Computed values

crystal & space group & case & method & remark & formation energy [eV/atom] & experiment \\
\hline
SnZrTe$_4$ & C2/m & - & vdW-DF & doubtful: it includes the strain energy of another functional's geometry & -0.48 & - \\
ZnMgGeO$_4$ & Imma & - & LDA & doubtful: it includes the strain energy of another functional's geometry & -2.17 & - \\
NiPdPtCo & P4mm & - & PBE & doubtful: it includes the strain energy of another functional's geometry & -0.01 & - \\
CoAgSrAs$_2$ & P4/nmm & - & PET-OMat-S (machine-learned potential) & - & -0.55 & - \\
Ge$_3$Si & C2/m & - & MACE-MPA-0 (machine-learned potential) & - & 0.01 & - \\
β-molybdenum ditelluride & - & freestanding sheet, 1 layer & PET-MAD-S 1.6 (machine-learned potential) & doubtful: it includes the strain energy of another functional's geometry & -0.27 & - \\
orthorhombic perovskite strontium hafnate & Pnma & - & PBE & doubtful: it includes the strain energy of another functional's geometry & -3.43 & formation enthalpy = -426.26 kcal/mol, or -3.6969 eV/atom (298 K) \\
RuReTa$_2$ & Fm-3m & - & PBE & - & -0.36 & - \\
Sn$_3$TiMg$_2$O$_{10}$ & Cm & - & r2SCAN & doubtful: it includes the strain energy of another functional's geometry & -2.43 & - \\
Al$_4$AsP$_3$ & P-43m & - & PBE & - & -0.59 & - \\
Bi$_3$Pt$_2$Sb & R-3 & - & PET-MAD-S 1.6 (machine-learned potential) & - & -0.32 & - \\
SrZrO3 & Imma & - & PBE & doubtful: it includes the strain energy of another functional's geometry & -3.28 & SrZrO3 (orthorhombic perovskite, Pnma): formation enthalpy = -1768 kJ/mol (powder, 298.15 K, emf third-law analysis combined with binary oxide data) \\
Al5AsSb4 & R3m & - & PBE & doubtful: it includes the strain energy of another functional's geometry & -0.23 & - \\
Ge$_2$BiSbTe$_2$Se$_3$ & Cm & - & PBEsol & - & -0.17 & - \\
NiCoBaAs$_2$ & I-4m2 & - & PBEsol & doubtful: it includes the strain energy of another functional's geometry & -0.63 & - \\
CrB & Cmcm & - & PBEsol & - & -0.58 & formation enthalpy = -75.4 kJ/mol (orthorhombic) \\